First-principles data

* monoclinic HfLi₂BaSe₃S in Cm: PBEsol m_h* (harmonic average over directions) 0.773 m_0, Hill-averaged shear modulus G_H 13.35 GPa, Hill Young's modulus E_H 35.53 GPa, Voigt-Reuss-Hill Poisson ratio ν_VRH 0.331, longitudinal sound speed in the polycrystalline material 3.283 km/s
* C38-type manganese aluminum germanide, P = 15 GPa: HSE06 (remark: doubtful) volume per atom 14.1 A^3/atom; vs observed: MnAlGe (P4/nmm) at ambient pressure: volume = 15.15 Å³/atom (diffraction)
* hexagonal AgAu in P6̄m2: vdW-DF3-opt1 E_form -0.04 eV atom⁻¹; vs observed: Ag0.5Au0.5 (alloy, Fm-3m): formation enthalpy = -0.95 kcal/mol (solid solution)
* tetragonal Pd₃ScMg₂ in P4/mmm: HSE06 bulk modulus B_0 101 GPa
* tetragonal GaMoW in I4mm: HSE06 Debye temperature (elastic) 381.9 K
* rhombohedral GaCuC₄P₃N in R3m: GAM electron effective mass m* 2.02 m_0
* tetragonal Pt₅ZrSb in P4/mmm: PBEsol E_form -0.71 eV atom⁻¹
* tetragonal Al₄Pd₃Fe in P4/mmm: PBEsol volume per atom 13.4 A^3/atom
* ZrTiSnS6 in P3m1, +2% uniaxial strain along [11-20], other dimensions held: r2SCAN+D3(BJ) E_strain 3.740 meV per atom, uniaxial normal stress (compression negative) 2.706 GPa
* CrB2 in P63/mmc: r2SCAN average DOS within approximately ±0.4 eV of the Fermi level 0.364 states/eV per atom
* CuSiSO2 in Pmc21, at 4 GPa: rVV10 (remark: doubtful: the k-mesh, or the interpolation on it, may be too coarse) net magnetization 0.08 μB per atom
* B2PSb in R3m, +0.5% uniaxial strain along [0001]: PET-OMat-S+D3(BJ) (machine-learned potential) volume per atom 14.6 A^3/atom